First-principles data

| Crystal | Space group | Case | Method | Volume [Å³ per atom] | measured |
|---|---|---|---|---|---|
| marcasite-type NiSe2 | Pnnm | - | DFT (PBEsol) | 17.2 | NiSe2 (Pa-3): volume = 17.65 Å³/atom (diffraction) |
| NaGaW2O8 | P2/c | - | r2SCAN+U | 11.6 | - |
| KCuZnTe2 | Cm | no spin | r2SCAN+rVV10 | 26.7 | - |
| zinc-blende GaAs | F-43m | - | DFT (r2SCAN) | 22.8 | volume = 22.59 Å³/atom (diffraction) |
| Ca3Ga2Ge4O14 | C2 | - | DFT (r2SCAN) | 12.2 | - |
| Er2TeO6 | P42/mnm | - | hybrid DFT (HSE06) | 13.2 | - |
| BiAl(BO3)2 | R-3 | - | PBE0 | 10.2 | - |
| Ni2Bi3 | P63/mmc | - | DFT (r2SCAN) | 22.5 | - |
| CaSnO3 | R-3 | - | hybrid DFT (HSE06) | 13.3 | volume = 13.29 Å³/atom (diffraction) |
| LaCF | C2/m | - | DFT (r2SCAN) | 16.6 | - |
| Zn2HfO4 | C2/m | - | hybrid DFT (HSE06) | 12.9 | - |
| Ra4Ir2O9 | P-3m1 | - | DFT (r2SCAN) | 16.8 | - |
| Ga2AlAsSe3 | P1 | - | DFT (r2SCAN) | 24.2 | - |
| LiFe2 | Fd-3m | - | DFT (r2SCAN) | 13.8 | - |
| CdC2O4 | P21/c | - | DFT (r2SCAN) | 11.8 | volume = 11.66 Å³/atom (293 K, diffraction) |
| Mg2NbN2 | P-3m1 | - | r2SCAN+rVV10 | 12.5 | - |
| GdV2O4 | Pnma | - | DFT (r2SCAN) | 10.9 | - |
| Cu2HgO4 | P21/c | - | DFT (r2SCAN) | 12.8 | - |
| Ba4Sn2Bi5 | P2/m | - | DFT (r2SCAN) | 38.3 | - |
| HfCuSi2 | P4/nmm | - | DFT (r2SCAN) | 15.1 | - |
| CrZrO4 | I41/amd | - | r2SCAN+U | 9.8 | - |
| Nd2Rh2Pd4B | P4/mmm | - | DFT (r2SCAN) | 16.7 | - |
| K2NaGaP2 | Ibam | - | hybrid DFT (HSE06) | 25.6 | volume = 25.56 Å³/atom (diffraction) |
| MgCdSe2 | I-42d | - | DFT (r2SCAN) | 27.5 | - |
| CaZn2BeO4 | I-42m | - | DFT (r2SCAN) | 10.7 | - |
| In7GaO12 | C2/c | - | DFT (r2SCAN) | 12.7 | - |
| La3IrSi2 | Pnma | - | DFT (r2SCAN) | 26.2 | - |
| CrB-type ScGa | - | - | DFT (r2SCAN) | 19.9 | volume = 19.98 Å³/atom (diffraction) |
| Zr2Nb2Rh | I4/mmm | - | DFT (PBEsol) | 18.1 | - |
| CaY3Se4 | I4/mmm | - | r2SCAN+rVV10 | 23.9 | - |
| Hg4Te3Se | P-4m2 | - | r2SCAN+rVV10 | 33.3 | - |
| Ti3N | P63/mmc | - | DFT (r2SCAN) | 13.6 | - |